Computed values

cubic perovskite SrVO$_3$, +4.5% shear, axes [110] and [001]
functional: revTPSS
D(E) averaged from about 0.2 eV below to about 0.2 eV above E$_F$: 0.332 states/eV per atom

orthorhombic MoS$_3$ [Imma]
functional: PBEsol+DMFT
max. long-lived d moment (PM state): 0.370 μB
largest unscreened (instantaneous) d-shell local moment: 1.809 μB
mass enhancement m*/m: 1.261

monoclinic Ba$_2$LaTaO$_6$ [P2$_1$/c]
functional: MACE-MPA-0 (machine-learned potential)
average volume per atom: 16.6 Å3/atom

orthorhombic ZnGeN$_2$
functional: DFT-r2SCAN
a: 5.453 Å
unit-cell parameter b: 6.434 Å
c: 5.193 Å
theoretical density: 6.052 g/cm³
⟨d$_{NN}$⟩: 1.900 Å
shortest Ge–neighbor distance in the first coordination shell: 1.855 Å
observed: a = 5.454, b = 6.441, c = 5.194 Å (diffraction, on the paper's own axes)

Al2B6N5P3 [P3m1], -2% uniaxial strain along [1-100]
functional: SevenNet-0 (machine-learned potential)
average volume per atom: 9.2 Å3/atom

tetragonal K$_2$MnFCl$_4$ [P4/mmm]
functional: SevenNet-0 (machine-learned potential)
Hill shear modulus: 9.26 GPa
VRH Young's modulus: 23.84 GPa
C11: 30.97 GPa
C12: 6.26 GPa
C13: 13.40 GPa
C33: 46.38 GPa

C10H6S2 [P-1]
functional: HSE06+D3
electron effective mass: 1.54 m₀

hexagonal ZrPdSi [P6$_3$mc]
functional: DFT-HSE06
remark: doubtful: it includes the strain energy of another functional's geometry
enthalpy of formation: -1.03 eV/atom

triclinic C$_{12}$H$_{12}$Cl$_4$N$_2$Pd [P$\bar{1}$]
functional: PBEsol+DMFT
max. long-lived d moment (PM state): 0.022 μB
largest unscreened (instantaneous) d-shell local moment: 0.826 μB

GaAl2B2Sb5 [R3m], R3m order with 40% unlike pairs
functional: DFT-PBEsol
D(E) averaged from about 0.4 eV below to about 0.4 eV above E$_F$: 0.077 states/eV per atom
configurational energy relative to the ordered R3m structure containing 20% unlike pairs: 5.214 meV/atom

tetragonal CaCo$_2$Sn$_7$ [I4/mmm]
functional: MS-B86bl
remark: doubtful: it includes the strain energy of another functional's geometry
enthalpy of formation: -0.20 eV/atom

monoclinic Y$_3$ScBi$_4$O$_{12}$ [Pm]
functional: mTASK
directionally averaged hole effective mass (harmonic mean): 1.421 m₀

monoclinic MnVSe$_3$ [P2$_1$/m], (001) biaxial strain, ε = +0.75%
functional: r2SCAN+rVV10
longest Mn bond length in the first coordination shell: 2.594 Å
out-of-plane strain ε$_⊥$ for the (001) orientation: -0.363 %

monoclinic Hf$_3$PtS$_2$Se$_6$ [P2/m], [010] axis strained uniaxially by -1%
functional: rev-vdW-DF2
energy relative to the unstrained structure: 0.983 meV/atom
uniaxial stress σ (positive in tension): -1.295 GPa

cubic Ti$_2$FeGa [F$\bar{4}$3m], fixed Mn$_2$FeGa cell
functional: PET-OMat-S (machine-learned potential)
aggregate compressional wave velocity V$_P$: 7.076 km/s
v$_t$ (polycrystal): 3.174 km/s
θ$_D$^el: 467.1 K

μ-Nb$_6$Co$_7$, [0001] axis strained uniaxially by +1%
functional: DFT-PBEsol
remark: doubtful
total magnetic moment per atom: 0.03 μB per atom

Cu2HgSiS4 [I-42m], at 6 GPa
functional: PET-MAD-S 1.6+D3(BJ) (machine-learned potential)
average volume per atom: 17.7 Å3/atom

InTlF6 [P3]
functional: DFT-r2SCAN
remark: doubtful: it relaxed to a cell whose proportions differ from the given one's by over 8%
average volume per atom: 15.0 Å3/atom

Cu4In3Bi [C2/m]
functional: DFT-r2SCAN
remark: doubtful
total energy with respect to the Pmm2-ordered phase: 3.541 meV/atom

Al7Sb5As2 [R3m], +2% biaxial strain in the (0001) plane
functional: DFT-PBEsol
average volume per atom: 28.2 Å3/atom

MgPd3Cu2 [P-3m1], +1.5% biaxial strain in the (10-10) plane
functional: rSCAN
theoretical band gap E$_g$: 0.00 eV

cubic Mn$_4$N [Pm$\bar{3}$m], (110) biaxial strain, ε = +3%
functional: DFT-PBEsol
remark: doubtful: the run may have ended in a false, metastable or unconverged electronic or spin state
D(E) averaged from about 0.2 eV below to about 0.2 eV above E$_F$: 1.016 states/eV per atom
spin polarisation near the Fermi level: 54.68 %
largest local magnetic moment (spin contribution): 3.241 μB
magnetocrystalline anisotropy K per atom (K > 0 for an easy axis): 0.018 meV/atom
magnetocrystalline anisotropy energy per unit volume (positive values favor an easy axis): 0.276 MJ/m³
orbital moment m$_{orb}$ of the most strongly magnetic element: 0.025 μB
observed: Mn4N (Pm-3m): magnetic anisotropy constant = 0.22 MJ/m³ (uniaxial Ku, epitaxial (100) film on MgO(001) or SrTiO3(001), c/a 0.99, molecular beam epitaxy film); unstrained Mn4N (ε, Pm-3m): ordered moment = 3.53 μB (for Mn, 300 K, corner site Mn I (0,0,0), neutron diffraction)

YPtMn [Pmma], on the lattice of YNiMn
functional: DFT-PBEsol
⟨d$_{NN}$⟩: 2.349 Å
avg. NN distance at the Pt site (3 neighbors): 2.423 Å

CuMnO2 [P-1], +0.5% uniaxial strain along [100]
functional: DFT-PBEsol
average volume per atom: 11.2 Å3/atom
observed: unstrained CuMnO2 (C2/m): volume = 11.38 Å³/atom (diffraction)